First-principles data

formula & space group & system & method & remark & result & experiment \\
\hline
wurtzite zinc telluride & P6$_3$mc & - & PBEsol & - & theoretical density 5.761 g/cm3; mean nearest-neighbour distance 2.623 Å; a 4.273 Å; lattice parameter c 7.035 Å; ⟨d$_{NN}$⟩ (Te site, 4-fold coordination) 2.624 Å & a = 4.27, c = 6.99 Å (diffraction); ZnTe (F-43m): density = 5.51 g/cm³ (300 K) \\
TaVO$_5$ & P2/m & - & PBEsol & - & theoretical density 6.640 g/cm3; mean nearest-neighbour distance 1.874 Å; a 6.046 Å; b lattice parameter 3.648 Å; lattice parameter c 7.104 Å; cell angle beta (conventional cell) 95.25 ° & - \\
MoFe$_2$Al & Fm-3m & - & PBEsol & not the ground state & theoretical density 8.060 g/cm3; mean nearest-neighbour distance 2.504 Å; a 5.782 Å; ⟨d$_{NN}$⟩ (Mo site, 8-fold coordination) 2.504 Å & - \\
SnTe$_2$O$_6$ & Pa-3 & - & r²SCAN & - & theoretical density 5.072 g/cm3; mean nearest-neighbour distance 1.893 Å; a 8.506 Å; ⟨d$_{NN}$⟩ (Te site, 3-fold coordination) 1.873 Å & - \\
ZrTiTaN$_3$ & P-3m1 & 0% unlike-species pairs, P-3m1 ordering & PBEsol & - & theoretical density 9.539 g/cm3; mean nearest-neighbour distance 2.170 Å; a 3.095 Å; lattice parameter c 15.20 Å & - \\
β-Ti3Au & Pm-3n & +2% biaxial strain in the (001) plane & r²SCAN & - & theoretical density 8.367 g/cm3; mean nearest-neighbour distance 2.623 Å; shortest Ti–neighbor distance in the first coordination shell 2.511 Å; first-shell Ti bond distance (max.) 3.164 Å; relative change in the (001) interplanar spacing -1.287 % & - \\
Mg$_{14}$ZrSn & Amm2 & - & PBE & - & theoretical density 2.520 g/cm3; mean nearest-neighbour distance 3.101 Å; a 10.38 Å; b lattice parameter 6.236 Å; lattice parameter c 11.20 Å; ⟨d$_{NN}$⟩ (Zr site, 12-fold coordination) 3.172 Å & - \\
La2PbGeO6 & P4/mmm & - & PBEsol & - & theoretical density 7.640 g/cm3; mean nearest-neighbour distance 2.155 Å; a 4.176 Å; lattice parameter c 8.148 Å; ⟨d$_{NN}$⟩ (Pb site, 6-fold coordination) 2.138 Å & - \\
SnSi$_5$ & I-4m2 & - & PBEsol & - & theoretical density 3.240 g/cm3; mean nearest-neighbour distance 2.404 Å; a 3.966 Å; lattice parameter c 16.89 Å; ⟨d$_{NN}$⟩ (Sn site, 4-fold coordination) 2.545 Å & - \\
TiZrN$_2$ & P-6m2 & - & PBEsol & - & theoretical density 6.562 g/cm3; mean nearest-neighbour distance 2.176 Å; a 3.048 Å; lattice parameter c 5.255 Å; ⟨d$_{NN}$⟩ (Ti site, 6-fold coordination) 2.156 Å & - \\
GaScN$_2$ & P-4m2 & - & PBEsol & - & theoretical density 4.625 g/cm3; mean nearest-neighbour distance 2.005 Å; a 3.310 Å; lattice parameter c 4.676 Å; shortest Ga nearest-neighbor distance 1.983 Å & - \\
Cu2ZnTiS4 & #82 & - & PBEsol & - & theoretical density 4.169 g/cm3; mean nearest-neighbour distance 2.275 Å; a 5.274 Å; lattice parameter c 10.56 Å; shortest Cu nearest-neighbor distance 2.265 Å & - \\
Fe2CoCu & P2/m & - & PBE & - & theoretical density 8.386 g/cm3; mean nearest-neighbour distance 2.524 Å; a 4.419 Å; b lattice parameter 2.524 Å; lattice parameter c 4.425 Å; cell angle beta (conventional cell) 110.0 ° & - \\
Ga$_3$NAs$_2$ & P3m1 & - & PBE & - & theoretical density 5.273 g/cm3; mean nearest-neighbour distance 2.230 Å; a 3.804 Å; lattice parameter c 9.373 Å; ⟨d$_{NN}$⟩ (N site, 4-fold coordination) 2.182 Å & - \\
Zr$_3$Si$_3$N$_8$ & R3 & - & PBE & - & theoretical density 4.640 g/cm3; mean nearest-neighbour distance 1.816 Å; a 9.293 Å; lattice parameter c 6.746 Å; ⟨d$_{NN}$⟩ (Zr site, 4-fold coordination) 2.104 Å & - \\
Ca$_3$In$_2$N$_4$ & C2/c & - & PBE & - & theoretical density 4.649 g/cm3; mean nearest-neighbour distance 2.267 Å; a 11.02 Å; b lattice parameter 8.762 Å; lattice parameter c 6.006 Å; cell angle beta (conventional cell) 90.32 ° & - \\
VNbTe5 & Amm2 & - & PBE & - & theoretical density 5.283 g/cm3; mean nearest-neighbour distance 2.694 Å; a 5.436 Å; b lattice parameter 5.365 Å; lattice parameter c 16.86 Å; ⟨d$_{NN}$⟩ (V site, 6-fold coordination) 2.741 Å & - \\
TaHfSe$_4$ & P2/m & - & PBE+D3(BJ) & - & theoretical density 8.342 g/cm3; mean nearest-neighbour distance 2.614 Å; a 6.088 Å; b lattice parameter 3.563 Å; lattice parameter c 6.196 Å; cell angle beta (conventional cell) 90.10 ° & - \\
AgTlSe & Pnma & - & r²SCAN & - & theoretical density 8.744 g/cm3; mean nearest-neighbour distance 2.863 Å; a 8.418 Å; b lattice parameter 4.669 Å; lattice parameter c 7.562 Å; ⟨d$_{NN}$⟩ (Se site, 4-fold coordination) 2.778 Å & density = 8.93 g/cm³ (TiNiSi type, X-ray diffraction), a = 7.476, b = 4.638, c = 8.69 Å (on the paper's own axes) \\
rhombohedral lanthanum aluminate & R-3c & pressurized to 9 GPa & LDA & - & theoretical density 7.011 g/cm3; mean nearest-neighbour distance 1.981 Å; shortest Al nearest-neighbor distance 1.855 Å & LaAlO3 (perovskite, R-3c) at ambient pressure: density = 6.532 g/cm³ (from unit-cell volume) \\
YScSb$_4$ & Amm2 & - & PBE & - & theoretical density 6.587 g/cm3; mean nearest-neighbour distance 3.125 Å; a 4.372 Å; b lattice parameter 4.363 Å; lattice parameter c 16.41 Å; ⟨d$_{NN}$⟩ (Y site, 10-fold coordination) 3.300 Å & - \\
ZrWN$_2$ & P-6m2 & - & PBE & - & theoretical density 11.30 g/cm3; mean nearest-neighbour distance 2.199 Å; a 2.975 Å; lattice parameter c 5.807 Å; ⟨d$_{NN}$⟩ (W site, 6-fold coordination) 2.145 Å & - \\
Pb3SnSe4 & P4mm & - & rev-vdW-DF2 & - & theoretical density 7.776 g/cm3; mean nearest-neighbour distance 2.962 Å; a 5.265 Å; lattice parameter c 8.136 Å; ⟨d$_{NN}$⟩ (Se site, 4-fold coordination) 2.975 Å & - \\
Mg$_2$SSe & P-4m2 & - & PBEsol & - & theoretical density 2.730 g/cm3; mean nearest-neighbour distance 2.486 Å; a 4.098 Å; lattice parameter c 5.783 Å; ⟨d$_{NN}$⟩ (Mg site, 4-fold coordination) 2.508 Å & - \\
TaTi$_3$Si$_2$Ge$_2$ & Pmmm & - & PBE & - & theoretical density 6.924 g/cm3; mean nearest-neighbour distance 2.617 Å; a 3.652 Å; b lattice parameter 4.578 Å; lattice parameter c 7.545 Å; ⟨d$_{NN}$⟩ (Ta site, 12-fold coordination) 2.849 Å & - \\
A15 Ti$_3$Sb & - & - & r²SCAN & - & theoretical density 6.242 g/cm3; mean nearest-neighbour distance 2.680 Å; a 5.207 Å; ⟨d$_{NN}$⟩ (Sb site, 12-fold coordination) 2.911 Å & a = 5.218 Å (diffraction) \\
BaNi$_2$GeIn & I4mm & - & PBE & - & theoretical density 6.581 g/cm3; mean nearest-neighbour distance 2.618 Å; a 4.426 Å; lattice parameter c 11.39 Å; ⟨d$_{NN}$⟩ (In site, 4-fold coordination) 2.573 Å & - \\
Hf$_2$S$_3$Te & P3m1 & - & PBE+D3(BJ) & - & theoretical density 6.983 g/cm3; mean nearest-neighbour distance 2.609 Å; a 3.557 Å; lattice parameter c 12.61 Å; ⟨d$_{NN}$⟩ (Hf site, 6-fold coordination) 2.645 Å & - \\
YCu$_4$Al$_8$ & I4/mmm & - & r²SCAN & - & theoretical density 4.774 g/cm3; mean nearest-neighbour distance 2.614 Å; a 8.741 Å; lattice parameter c 5.090 Å; ⟨d$_{NN}$⟩ (Y site, 20-fold coordination) 3.221 Å & a = 8.748, c = 5.146 Å (Mn12Th type) \\
Cd$_3$B$_2$Pb$_3$C$_2$ & P-6m2 & - & PBE & - & theoretical density 8.423 g/cm3; mean nearest-neighbour distance 2.421 Å; a 3.958 Å; lattice parameter c 14.60 Å; average distance from the Pb site to its first coordination shell 2.490 Å & - \\
KMgLaTeO$_6$ & F-43m & - & PBE & - & theoretical density 5.552 g/cm3; mean nearest-neighbour distance 2.125 Å; a 7.987 Å; ⟨d$_{NN}$⟩ (Te site, 6-fold coordination) 1.935 Å & - \\
Co2RuSi6 & P-3m1 & - & LDA & - & theoretical density 5.481 g/cm3; mean nearest-neighbour distance 2.277 Å; a 3.757 Å; lattice parameter c 9.605 Å; ⟨d$_{NN}$⟩ (Ru site, 8-fold coordination) 2.438 Å & - \\